Simulation summary

| crystal | space group | system | lab value | functional | remark | result |
|---|---|---|---|---|---|---|
| rhombohedral Ag1 C1 S3 | R-3c | - | - | v2-sregTM | - | electronic DOS in a window of about ±0.2 eV centered on the Fermi energy 0.424 states/eV per atom |
| orthorhombic phosphorus(III) fluoride (PF3) | Ama2 | - | - | r²SCAN+D3(BJ) | doubtful | direction-averaged hole mass m_h (harmonic mean) 5.516 m_0 |
| trigonal Br2 Cl1 Rb3 | P-3m1 | - | - | GGA-PBEsol | - | direction-averaged hole mass m_h (harmonic mean) 1.707 m_0; VRH shear modulus G 7.37 GPa; Young's modulus (Voigt–Reuss–Hill average) 18.94 GPa; elastic stiffness coefficient c11 24.01 GPa; elastic stiffness coefficient c12 8.23 GPa |
| L10 CoPt | P4/mmm | +4.5% biaxial strain in the (001) plane | unstrained CoPt (P4/mmm): net moment 1.2 μB/atom | GGA-PBEsol | - | net magnetization 1.17 μB per atom |
| triclinic Ge6 H16 O4 P2 | P-1 | - | - | vdW-DF-cx | - | direction-averaged hole mass m_h (harmonic mean) 1.458 m_0 |
| monoclinic Se5 Ta1 W1 | C2/c | - | - | r²SCAN | - | volume per atom 24.9 Å³/atom |
| tetragonal Ag3 Ga2 Se6 Tl1 | I-4 | - | - | PET-OMAD-S (machine-learned potential) | - | VRH shear modulus G 15.99 GPa; Young's modulus (Voigt–Reuss–Hill average) 43.63 GPa; elastic stiffness coefficient c11 67.88 GPa; elastic stiffness coefficient c12 48.27 GPa; elastic stiffness coefficient c13 46.86 GPa; elastic stiffness coefficient c33 63.60 GPa |
| rhombohedral Bi1 Se3 Si1 | R-3 | - | - | rev-vdW-DF2 | - | formation energy per atom -0.40 eV per atom |